Calculated properties

rVV10 predicts that AgMg3Zn2 in Amm2 has an atomic volume of 18.3 Å3/atom.

Experiment gives unstrained ZnO (P63mc) a volume of 11.90 Å³/atom (293 K, diffraction). DFT (PBEsol) gives B4 ZnO (biaxially strained by -2.25% in the (10-10) plane) an atomic volume of 11.5 Å3/atom.

r2SCAN meta-GGA predicts that Mg2CdZn3Te6 in P3m1 (+0.8% biaxial strain in the (0001) plane) has an atomic volume of 31.7 Å3/atom.

When KCuSe (P63/mmc) is measured, the volume is 24.06 Å³/atom (diffraction). HSE06 hybrid DFT predicts that KCuSe in P63/mmc has an atomic volume of 24.8 Å3/atom.

PBEsol+D3(BJ) gives Ag2GaBSSe3 in No. 1 (biaxially strained by -1% in the (001) plane) an atomic volume of 19.7 Å3/atom.

Experiment gives Sc2O3 (Ia-3) a volume of 11.80 Å³/atom (diffraction). PET-MAD-S 1.6 (machine-learned potential) predicts that B-type Sc2O3 in C2/m has an atomic volume of 11.1 Å3/atom.

HSE06 hybrid DFT predicts that HfWN2 in No. 187 has an atomic volume of 12.4 Å3/atom.

HSE06 hybrid DFT predicts that Ga3AlPN3 in No. 6 (-0.8% uniaxial deformation along [100]) has an atomic volume of 13.0 Å3/atom.

Experimentally, Na3Sb (P63/mmc) at ambient pressure has a volume of 29.48 Å³/atom (diffraction). DFT (PBEsol) gives hexagonal Na3Sb in P63/mmc (at 2 GPa) an atomic volume of 26.5 Å3/atom.

r²SCAN+D3(BJ)-ATM+SOC predicts that Ga6P2As3Sb in No. 115 has an atomic volume of 22.6 Å3/atom.

r2SCAN meta-GGA gives NbW5Ta2 in No. 139 an atomic volume of 16.5 Å3/atom.

MS0 predicts that TiRu4Al3 in No. 123 has an atomic volume of 13.5 Å3/atom.

DFT (PBEsol) predicts that BSi2As in No. 122 (pressure: 1.5 GPa) has an atomic volume of 15.9 Å3/atom.

MACE-MPA-0 (machine-learned potential) predicts that Ge3C5 in No. 1 has an atomic volume of 11.9 Å3/atom.

HSE06 hybrid DFT predicts that ScIrGa2 in No. 63 (-3% uniaxial deformation along [010]) has an atomic volume of 16.8 Å3/atom.

r2SCAN meta-GGA gives HfWO4 in Cmmm an atomic volume of 11.9 Å3/atom.

HSE06 hybrid DFT gives MoMnFeAl in No. 99 (biaxially strained by +3.6% in the (100) plane) an atomic volume of 13.0 Å3/atom.

PET-MAD-S 1.6 (machine-learned potential) gives SrCa5P3At3 in Cm (at 6 GPa) an atomic volume of 27.8 Å3/atom.

MS-B86bl gives Pd7Cd in No. 225 (+2.4% uniaxial deformation along [110]) an atomic volume of 15.3 Å3/atom.

PET-OMat-S (machine-learned potential) gives Mo2Ru3RhSi2 in No. 107 an atomic volume of 13.7 Å3/atom.

Experiment gives Ba3V2O8 (R-3m) a volume of 15.79 Å³/atom (diffraction). r2SCAN meta-GGA gives palmierite-type Ba3V2O8 an atomic volume of 15.9 Å3/atom.

r2SCAN meta-GGA predicts that YZnGa in No. 186 (pressure: 8 GPa) has an atomic volume of 18.3 Å3/atom.

DFT (PBEsol) gives ordered Au4Sn0.5Si0.5 in No. 111 an atomic volume of 19.1 Å3/atom.

HSE06 hybrid DFT gives Ta5Au in Cmmm an atomic volume of 17.8 Å3/atom.